compound	space group	system	measured	functional	remark	highest phonon wavenumber at q = 0 (without LO–TO splitting) [cm-1]
yttrium oxide (Y2O3)	R3m, no. 160	-	Y2O3 (Ia-3): highest zone-centre phonon 592 cm⁻¹ (powder, Raman)	r²SCAN	without LO-TO splitting	580
FeNi	Pm-3m, no. 221	-	-	GGA-PBE	without LO-TO splitting	203
Al7GaP8	Pm, no. 6	-2% uniaxial strain parallel to [010]	-	GGA-PBEsol	without LO-TO splitting	440
indium antimonide (InSb)	P63mc, no. 186	with the lattice vectors of GaSb	unstrained InSb (zincblende, F-43m): highest zone-centre phonon 179.6 cm⁻¹ (300 K, polarized micro-Raman)	GGA-PBE	without LO-TO splitting	214
GeO4Sn	Cmmm, no. 65	+1.5% uniaxial strain parallel to [100]	-	GGA-PBEsol	without LO-TO splitting	762
CdI2-type zirconium diselenide	-	with the lattice vectors of SnSe2	-	LDA	without LO-TO splitting	238
OSeW	P-6m2, no. 187	-	-	rev-vdW-DF2	without LO-TO splitting	670
AlAsInSb	P3m1, no. 156	+1.5% (10-10) biaxial strain, out-of-plane dimension fixed	-	LDA	without LO-TO splitting	334
vanadium disulfide (VS2)	-	ultrathin sheet	-	r²SCAN	without LO-TO splitting	443
O6Pb2SnZr	P4/mmm, no. 123	-	-	SevenNet-l3i5 (machine-learned potential)	without LO-TO splitting	712
KMgP	P4/nmm, no. 129	-	-	GGA-PBE	without LO-TO splitting	334
BaO6Sc2Ti	R32, no. 155	-	-	MACE-MPA-0 (machine-learned potential)	without LO-TO splitting	731